Task: estimate the r²SCAN result for BaPdSn₃ [I4mm].
Answer: lattice constant a 4.925 Å, lattice constant c 11.25 Å, density 7.300 g/cm³, mean distance to the nearest neighbour 2.873 Å and shortest distance between two atoms 2.666 Å
Measurements on BaPdSn3 (I4mm) find a = 4.879 Å (X-ray powder diffraction).

Task: estimate the r²SCAN result for Ta₄NbMo [P4/mmm].
Answer: lattice constant a 3.270 Å, lattice constant c 9.884 Å, density 14.34 g/cm³, mean distance to the nearest neighbour 2.810 Å and mean distance from Mo to its 8 nearest neighbours 2.789 Å

Q: What does r²SCAN give for In₃Se [C2/m]?
A: The lattice constant a is 6.879 Å, the lattice constant b is 3.983 Å, the lattice constant c is 8.127 Å, the density is 6.588 g/cm³, the mean distance to the nearest neighbour is 2.968 Å and the mean distance from In to its 6 nearest neighbours is 3.042 Å.

Task: estimate the r²SCAN result for TiRhPtZn [I4̄m2].
Answer: lattice constant a 4.043 Å and lattice constant c 6.984 Å